Calculated properties

Compound & Symmetry & Case & Functional & Mean atomic volume [Å^3/atom] & observed \\
\hline
Pd4S & P-421c & - & r²SCAN & 14.9 & - \\
V4MnNiIrSn & R3m, No. 160 & - & r²SCAN & 14.0 & - \\
CaAlSi4N7 & P63mc & - & r²SCAN & 10.2 & - \\
nickel(II) selenide & F-43m, No. 216 & - & r²SCAN+rVV10 & 18.2 & NiSe (P63/mmc): volume 15.55 Å³/atom (diffraction) \\
NiHfSe4 & P-3m1, No. 164 & - & r²SCAN+rVV10 & 21.9 & - \\
Hf3WN6 & P2_1/c, No. 14 & spin polarization neglected & r²SCAN & 10.6 & - \\
Y3VC2N2 & P6_3/mmc, No. 194 & - & r²SCAN & 13.4 & - \\
Ta2NO7 & P-1 & - & r²SCAN+rVV10 & 12.4 & - \\
ordered In0.5Al0.5N & Pca2_1, No. 29 & - & r²SCAN & 12.7 & - \\
Ni5B3 & P4/ncc & - & r²SCAN & 9.2 & - \\
NiScAlS4 & P2/m & - & r²SCAN+rVV10 & 20.3 & - \\
Mn13O16(PO4)2 & I4_122, No. 98 & - & r²SCAN+U & 10.7 & - \\